DFT results

| compound | symmetry | case | experiment | method | remark | result |
|---|---|---|---|---|---|---|
| ordered Sn$_{0.5}$Si$_{0.5}$O$_{2}$ | Cmmm | - | - | rigid-ion Morse (force field) | - | bulk modulus 259 GPa |
| 4H-silicon carbide | - | biaxial ε$_{∥}$ = +1%, (11-20) plane | unstrained SiC (R3m): volume = 10.35 Å³/atom (diffraction) | DFT (PBE) | - | volume 10.7 Å³/atom |
| GeSi3 | P3m1 | -1% biaxial strain in the (10-10) plane | Si0.75Ge0.25 (diamond-type random alloy, Fd-3m): highest zone-centre phonon = 502 cm⁻¹ (film, 300 K, Raman scattering) | GFN1-xTB (tight binding) | without LO-TO splitting | top optical phonon 455 cm-1 |
| ordered Ge$_{2.5}$Si$_{0.5}$N$_{4}$ | I-4 | biaxial ε$_{∥}$ = -1%, (001) plane | - | DFT (PBEsol) | doubtful | hole mass (harmonic mean over directions) 1.412 m_e |
| Mg$_{2}$TiGeO$_{6}$ | R3 | biaxial ε$_{∥}$ = +1%, (0001) plane | - | MACE-MPA-0 (machine-learned potential) | - | volume 10.5 Å³/atom |
| cristobalite-type BPO4 | I-4 | -1% uniaxial strain along [110] | - | DFT (PBE) | - | mean electron mass 0.58 m_e |
| Bi2RuFeO6 | R3 | -0.5% biaxial strain in the (0001) plane | - | PET-OMat-S (machine-learned potential) | - | energy relative to the unstrained cell 0.457 meV/atom; mean in-plane stress, positive in tension -1.117 GPa |
| CsBiF6 | R-3 | - | - | PBE0 | - | calculated band gap 5.72 eV |
| Ge$_{2}$Si | P3m1 | biaxial ε$_{∥}$ = +1.5%, (0001) plane | - | rev-vdW-DF2 | - | energy relative to the unstrained cell 5.173 meV/atom; mean in-plane stress, positive in tension 2.368 GPa |
| ordered Sn$_{0.125}$Si$_{0.875}$C | Pm | - | - | revPBE | - | hole mass (harmonic mean over directions) 0.666 m_e |
| tetragonal thallium monosulfide | I4/mcm | same cell size and shape as TlSe | - | PET-OMat-S (machine-learned potential) | - | lowest optical phonon at the zone centre (negative if imaginary) -29.15 cm⁻¹ |
| Ta$_{3}$Zn | Pmm2 | - | - | vdW-DF-cx | - | density of states within about 0.2 eV of the Fermi level 0.893 states/eV per atom |